{"compound": "Ti2Nb7Cu", "space_group": "R-3m", "method": "DFT (r2SCAN)", "E_f [eV atom⁻¹]": 0.03}
{"compound": "trigonal CaAs₂O₆", "space_group": "P3̄1m, no. 162", "method": "DFT-PBEsol", "ρ [g/cc]": 4.58}
{"compound": "monoclinic manganese selenide (MnSe)", "space_group": "Cc, no. 9", "method": "DFT (r2SCAN)", "net magnetic moment μ [μB per atom]": 0.83}
{"compound": "trigonal Ca₂Mn₂AsBr₅", "space_group": "P3̄m1, no. 164", "method": "r2SCAN+U+rVV10", "ρ [g/cc]": 3.92, "energy relative to the most stable decomposition products [meV/atom]": -62}
{"compound": "orthorhombic lithium tetrafluoroborate (LiBF₄)", "space_group": "Cmcm, no. 63", "method": "PBE0", "net magnetic moment μ [μB per atom]": 0.00}
{"compound": "orthorhombic V₃CrSiB₄", "space_group": "Pmmn, no. 59", "method": "DFT-PBE", "E_f [eV atom⁻¹]": -0.68}
{"compound": "hexagonal Sr₃CoO₅", "space_group": "P6₃, no. 173", "method": "r2SCAN+U", "ρ [g/cc]": 4.76, "energy relative to the most stable decomposition products [meV/atom]": 25}
{"compound": "cubic YZrAu₂", "space_group": "Fm3̄m, no. 225", "method": "DFT-PBE", "net magnetic moment μ [μB per atom]": 0.00}
{"compound": "Li2SiS3", "space_group": "Cmc21", "method": "r2SCANh", "net magnetic moment μ [μB per atom]": 0.00}
{"compound": "hexagonal NaLiTe", "space_group": "P6₃mc, no. 186", "method": "hybrid DFT (HSE06)", "theoretical Eg^dir [eV]": 3.00}
{"compound": "rhombohedral cesium hexafluorotantalate (CsTaF₆)", "space_group": "R3̄, no. 148", "method": "G0W0@r2SCAN", "G0W0-corrected r2SCAN minimum direct band gap [eV]": 11.28, "ΔEg (direct minus fundamental, G0W0 from r²SCAN) [eV]": 0.02}
{"compound": "KAsTeO6", "space_group": "P312", "method": "r2SCANh", "theoretical Eg^dir [eV]": 5.04, "theoretical band gap with SOC [eV]": 4.84, "ρ [g/cc]": 4.30, "energy relative to the most stable decomposition products [meV/atom]": -64}
{"compound": "NaYb2F5", "space_group": "Pbam", "method": "DFT (r2SCAN)", "theoretical bandgap energy [eV]": 0.27}
{"compound": "triclinic Li₂SrBeF₆", "space_group": "P1, no. 1", "method": "hybrid DFT (HSE06)", "theoretical Eg^dir [eV]": 9.16, "ρ [g/cc]": 3.07, "energy relative to the most stable decomposition products [meV/atom]": 64}
{"compound": "triclinic Si₄H₉Cl₅", "space_group": "P1, no. 1", "method": "r2SCAN+D4", "ρ [g/cc]": 1.44, "energy relative to the most stable decomposition products [meV/atom]": 95}
{"compound": "hexagonal RbFe₂F₇", "space_group": "P6̄2m, no. 189", "method": "r2SCAN+U", "site magnetic moment (max.) [μB]": 3.81, "Js [T]": 0.00, "energy gain of the FM state over the most stable alternative spin configuration [meV per magnetic atom]": -82}
{"compound": "Ra2CrNbO6", "space_group": "Fm-3m", "method": "r2SCAN+U", "net magnetic moment μ [μB per atom]": 0.00}
{"compound": "tetragonal K₃Ba₂Pd₂Cl₁₁", "space_group": "I4/mmm, no. 139", "method": "r2SCAN+rVV10", "E_f [eV atom⁻¹]": -1.98}
{"compound": "hexagonal Li₂Sc", "space_group": "P6/mmm, no. 191", "method": "DFT-PBE", "E_f [eV atom⁻¹]": 0.21}
{"compound": "Ir6Ga2B", "space_group": "I4/m", "method": "DFT-PBE", "V/N [Å3/atom]": 13.9}
{"compound": "double perovskite Ca₂NiOsO₆", "method": "DFT-PBE", "site magnetic moment (max.) [μB]": 1.36, "Js [T]": 0.00, "unsigned degree of spin polarisation at EF [%]": 100, "experimental value": "saturation moment per atom 0.048 μB (powder, 5 K, SQUID hysteresis loop to 5 T)"}
{"compound": "full-Heusler Ba₂AuSb", "method": "mBJ", "theoretical Eg^dir − Eg (mBJ) [eV]": 0.30}
{"compound": "V2Be3Ge", "space_group": "P63/mmc", "method": "DFT (r2SCAN)", "ρ [g/cc]": 5.32, "energy relative to the most stable decomposition products [meV/atom]": -79, "cohesive energy [eV atom⁻¹]": 4.44, "N(EF) [per eV per atom]": 0.25}
{"compound": "orthorhombic copper(I) bromide (CuBr)", "space_group": "Cmcm, no. 63", "method": "r2SCAN+D4", "ρ [g/cc]": 5.61, "energy relative to the most stable decomposition products [meV/atom]": 109, "experimental value": "CuBr (F-43m): density 5.05 g/cm³"}
{"compound": "monoclinic LaLu₂Pt₂", "space_group": "P2₁/m, no. 11", "method": "DFT-PBEsol", "net magnetic moment μ [μB per atom]": 0.00}
{"compound": "LiPt4Ga2", "space_group": "P42/mnm", "method": "DFT (r2SCAN)", "V/N [Å3/atom]": 16.7}
{"compound": "rhombohedral LaMn₂AcO₆", "space_group": "R32, no. 155", "method": "DFT (r2SCAN)", "V/N [Å3/atom]": 12.2}
{"compound": "orthorhombic MgPdAl₂", "space_group": "Cmcm, no. 63", "method": "DFT (r2SCAN)", "G-modulus [GPa]": 42, "Young's modulus (Y) [GPa]": 109}
{"compound": "rhombohedral aluminum arsenite (AlAsO₃)", "space_group": "R3̄, no. 148", "method": "r2SCAN+rVV10", "E_f [eV atom⁻¹]": -2.34}
{"compound": "LiSiAsTe", "space_group": "Pca21", "method": "r2SCAN+rVV10", "V/N [Å3/atom]": 24.7}
{"compound": "cubic Sc₃AlO", "space_group": "Pm3̄m, no. 221", "method": "DFT-PBE", "V/N [Å3/atom]": 16.9}
{"compound": "rhombohedral manganese(III) oxide (Mn₂O₃)", "space_group": "R3̄, no. 148", "method": "DFT (r2SCAN)", "theoretical bandgap energy [eV]": 1.07, "experimental value": "Mn2O3 (ζ, perovskite, P-1): band gap 0.45 eV (direct)"}